Within HSE06+D3, Ga2Se5 (space group I4/m) is found to have a net magnetic moment μ of 0.00 μB/atom.
Within r2SCAN+rVV10, orthorhombic Lu₂SeS₂ (space group Immm) is found to have a net magnetic moment μ of 0.00 μB/atom.
monoclinic Al₂SnO₅ (space group Cm) was studied in DFT (r2SCAN), where its net magnetic moment μ equals 0.00 μB/atom.
CoRh2O4 (space group Fd-3m) was studied in DFT (r2SCAN), where its net magnetic moment μ equals 0.00 μB/atom.
Within r2SCAN+rVV10, Ti(TeO3)2 (space group P21) is found to have a net magnetic moment μ of 0.00 μB/atom.
hexagonal ScPt₂Be₃ (space group P6/mmm) was studied in DFT (r2SCAN), where its net magnetic moment μ equals 0.07 μB/atom.
orthorhombic Cs₂VSbO₆ (space group Pnma) was studied in DFT (r2SCAN), where its net magnetic moment μ equals 0.00 μB/atom.
rhombohedral BaTeO₃ (space group R-3) was studied in hybrid DFT (HSE06), where its net magnetic moment μ equals 0.00 μB/atom.
Within r2SCAN+rVV10, gamma-InSe (space group R3m) is found to have a net magnetic moment μ of 0.00 μB/atom.
Within DFT (r2SCAN), orthorhombic MgCd (space group Cmmm) is found to have a net magnetic moment μ of 0.00 μB/atom.
Within HSE06+D3, ThSeS (space group F-43m) is found to have a net magnetic moment μ of 0.00 μB/atom.
trigonal In₃As₂Te (space group P-3m1) was studied in r2SCAN+rVV10, where its net magnetic moment μ equals 0.00 μB/atom.
tetragonal Fe₅SiB₂ (space group I4/mcm) was studied in DFT (r2SCAN), where its net magnetic moment μ equals 1.41 μB/atom. In the lab, Fe5SiB2 (I4/mcm) shows a saturation moment per atom of 1.169 μB (tetragonal Cr5B3-type, powder, 10 K, M(H) magnetisation).
orthorhombic ZnCl₂ was studied in HSE06+D3, where its net magnetic moment μ equals 0.00 μB/atom.
Rh2O3(II)-type In₂O₃ was studied in DFT (r2SCAN), where its net magnetic moment μ equals 0.00 μB/atom.
Within r2SCAN+rVV10, orthorhombic Pt₃S₄ (space group Cmmm) is found to have a net magnetic moment μ of 0.00 μB/atom.
Within DFT (r2SCAN), tetragonal Cu₄MgNb₂Te₈ (space group I-42m) is found to have a net magnetic moment μ of 0.00 μB/atom.
Within r2SCAN+rVV10, orthorhombic KLi₁₁B₂P₂(PO₄)₄ (space group Imm2) is found to have a net magnetic moment μ of 0.00 μB/atom.
Cs3RbPb2Ge2 (space group C2) was studied in DFT (r2SCAN), where its net magnetic moment μ equals 0.00 μB/atom.
Within r2SCAN+rVV10, tetragonal NaS₂ (space group I-42d) is found to have a net magnetic moment μ of 0.00 μB/atom.
Within r2SCAN+rVV10, tetragonal BaCd₂Zn₂Se₅ (space group P-4m2) is found to have a net magnetic moment μ of 0.00 μB/atom.
Within r2SCAN+U, orthorhombic FeNbO₄ (space group P2₁2₁2) is found to have a net magnetic moment μ of 0.00 μB/atom.
trigonal SrPa₂O₆ (space group P-3m1) was studied in hybrid DFT (HSE06), where its net magnetic moment μ equals 0.00 μB/atom.
tetragonal PtSi₃P₄ (space group I-42m) was studied in DFT (r2SCAN), where its net magnetic moment μ equals 0.00 μB/atom.